{"formula": "Sr2AgGa3", "sg": "P-6m2", "xc": "SevenNet-0 (machine-learned potential)", "B_0 [GPa]": 32}
{"formula": "ordered In0.5Ga0.375Al0.125Sb", "sg": "P-4m2", "xc": "PET-OMat-S (machine-learned potential)", "B_0 [GPa]": 40}
{"formula": "HP1-SiS2", "sg": "P21/c", "xc": "rVV10", "volume per atom [Å3/atom]": 23.1, "experiment": "SiS2 (I-42d): volume = 21.34 Å³/atom (diffraction)"}
{"formula": "AlB2-type CaSi2", "xc": "r²SCAN", "volume per atom [Å3/atom]": 20.3, "experiment": "CaSi2 (P-3m1): volume = 22.25 Å³/atom (diffraction)"}
{"formula": "rock-salt CaO", "sg": "Fm-3m", "xc": "LDA", "E_form [eV/atom]": -3.37, "experiment": "formation enthalpy = -152 kcal/mol (heat of oxidation per mole of metal)"}
{"formula": "ScGe2", "sg": "Cmcm", "case": "+1.2% uniaxial strain along [001]", "xc": "LDA", "volume per atom [Å3/atom]": 17.3}
{"formula": "BeZn3S4", "sg": "R3m", "case": "+0.8% uniaxial strain along [1-100]", "xc": "PBEsol", "minimum optical phonon frequency ω_min at the Γ point (imaginary modes negative) [1/cm]": 58.93, "mean electronic dielectric constant ε_∞": 5.892, "zero-frequency electronic refractive index (directional average)": 2.427}
{"formula": "Sc2GaN3", "sg": "Pmmm", "xc": "LDA", "computed VBM–CBM gap [eV]": 0.44}
{"formula": "ordered Si0.1Ge0.9", "sg": "I-4m2", "case": "-0.8% uniaxial strain along [110]", "xc": "PET-OMAD-S (machine-learned potential)", "volume per atom [Å3/atom]": 22.4}
{"formula": "ordered MgSiP0.5Sb0.5As", "sg": "C2", "case": "+3% biaxial strain in the (001) plane, other dimensions held", "xc": "PBEsol", "remark": "doubtful", "mean electronic dielectric constant ε_∞": 11.35, "zero-frequency electronic refractive index (directional average)": 3.370}
{"formula": "RbK2InCl4", "sg": "P2/m", "case": "+1.5% biaxial strain in the (001) plane", "xc": "r²SCAN", "strain energy [meV/atom]": 0.976, "mean biaxial stress (tension positive) [GPa]": 0.310}
{"formula": "ZnSe", "sg": "P42/mnm", "xc": "r²SCAN", "minimum optical phonon frequency ω_min at the Γ point (imaginary modes negative) [1/cm]": 19.90, "mean electronic dielectric constant ε_∞": 6.028, "zero-frequency electronic refractive index (directional average)": 2.455, "signed birefringence (n_ε − n_ω)": 0.008, "experiment": "ZnSe (F-43m): refractive index = 2.4 (mean value); ZnSe (cubic, F-43m): electronic permittivity = 5.9"}